Computed values

DFT (PBEsol) gives Li4NiPdAs4 (space group C2/m) (-0.5% biaxial strain in the (001) plane) a distance from Ni to its farthest first-shell neighbor of 2.727 Å and a (001) out-of-plane strain of 0.228 %.
WC gives LaYSc2O6 (space group P4/mmm) a computed bandgap of 2.55 eV.
DFT (r2SCAN) predicts that rock-salt YSe has a DOS within ~0.2 eV of EF of 0.495 states/eV per atom, a mean Fermi speed of 8.558 10⁵ m/s, a Voigt–Reuss–Hill shear modulus of 35.38 GPa, a Young's modulus (Voigt–Reuss–Hill average) of 93.22 GPa, a single-crystal elastic constant C11 of 206.0 GPa and a single-crystal elastic constant C12 of 24.56 GPa.
DFT (PBEsol) predicts that ScInNb2O8 (space group No. 3) (applied [001]–[010] shear of +4.5%) has a computed bandgap of 3.26 eV.
LAK gives Al2SbAs (space group F-43m) (remark: doubtful: it includes the strain energy of another functional's geometry) an enthalpy of formation of -0.36 eV atom⁻¹.
DFT (PBE) predicts that B2NP (space group Pmm2) (remark: doubtful) has a hole effective mass mh* harmonically averaged over directions of 0.470 mₑ.
DFT (PBEsol) predicts that Al5Cl9 (space group No. 167) (P = 6 GPa) has an average volume per atom of 19.4 Å³ per atom.
DFT (r2SCAN) predicts that Cd5ZnS5Se (space group No. 3) (uniaxial [001] strain of +3%) has a distance from Zn to its farthest first-shell neighbor of 2.362 Å and an average transverse strain of -1.178 %.
Tersoff (force field) gives SiC (space group No. 186) (biaxially strained by -1% in the (0001) plane) a strain energy of 3.913 meV/atom and a half-trace of the in-plane stress tensor (compression negative) of -6.161 GPa.
DFT (PBE) predicts that Cs2Sn2Cl3Br3 (space group No. 99) has a computed lowest direct band-gap energy E_dir of 0.706 eV. In the lab, CsSnCl1.5Br1.5 (alloy, Pm-3m) shows a band gap of 2.26 eV (diffuse reflectance).
DFT (PBE) gives In2GaAlO6 (space group No. 146) (uniaxial [0001] strain of +1%) a lattice parameter a of 5.255 Å, a unit-cell parameter c of 13.94 Å, a theoretical density of 6.313 g/cm^3, an average nearest-neighbor distance of 1.977 Å, a d_min(O–first shell) of 1.907 Å and a distance from O to its farthest first-shell neighbor of 2.289 Å.
SCAN gives PbSrHfSnO6 (space group No. 47) (P = 3 GPa) (remark: doubtful) a conduction-band effective mass of 0.53 mₑ.
DFT (r2SCAN) gives InPS4 (space group No. 82) (biaxially strained by +0.75% in the (100) plane) a lowest ω_opt(Γ) (< 0 if imaginary) of 81.95 cm-1, an average electronic part of the relative permittivity of 5.075 and a long-wavelength refractive index n∞ averaged over polarisation directions of 2.253. Experiment gives unstrained InPS4 (I-4) a refractive index of 2.4518 (at 577 nm, along c).
DFT (r2SCAN) predicts that Mo4FeS8 (space group No. 216) (remark: doubtful: it includes the strain energy of another functional's geometry) has an enthalpy of formation of -0.82 eV atom⁻¹.
r2SCAN+D3(BJ) predicts that ordered GaTe0.25Se0.75 (space group No. 10) ((001) in-plane biaxial strain of +4.5%, no out-of-plane cell relaxation) has a strain energy of 34.72 meV/atom and a half-trace of the in-plane stress tensor (compression negative) of 4.375 GPa.
DFT (PBEsol) gives ordered Al0.5Ga0.5P (space group No. 115) (biaxially strained by -2% in the (001) plane) a lattice parameter a of 3.782 Å, a unit-cell parameter c of 16.65 Å, a theoretical density of 3.318 g/cm^3, an average nearest-neighbor distance of 2.344 Å, a d_min(P–first shell) of 2.339 Å and a distance from P to its farthest first-shell neighbor of 2.352 Å.
DFT (PBEsol) predicts that Hf3WO8 (space group Pmmm) (+1% biaxial strain in the (001) plane) has a computed bandgap of 0.00 eV.
PBE0@PBE gives wurtzite SnC a computed bandgap of 2.13 eV.
WC predicts that Cd2SSe (space group R3m) has a conduction-band effective mass of 0.07 mₑ.
MACE-MPA-0 (machine-learned potential) gives orthorhombic NiGe (space group No. 62) (biaxially strained by -2.4% in the (001) plane) an average volume per atom of 13.5 Å³ per atom. As measured, unstrained NiGe (Pnma) has a volume of 13.40 Å³/atom (diffraction).
DFT (r2SCAN) gives AgTe2Se (space group No. 139) a computed bandgap of 0.00 eV.
rSCAN gives CoFe (space group No. 25) a DOS within ~0.2 eV of EF of 0.575 states/eV per atom, a spin polarization near the Fermi level of -57.50 % and a largest on-site spin moment of 2.893 μB. In experiments on CoFe (Pm-3m), the ordered moment is 2.8 μB (for Fe, ordered alloy, approximate, neutron diffraction and magnetization).
PET-OMat-S (machine-learned potential) predicts that SiWN2 (space group No. 156) has an enthalpy of formation of -0.60 eV atom⁻¹.
DFT (PBE) gives Pb6S3SeTe2 (space group No. 12) ((100) in-plane biaxial strain of +1%, no out-of-plane cell relaxation) (remark: doubtful) a conduction-band effective mass of 0.15 mₑ.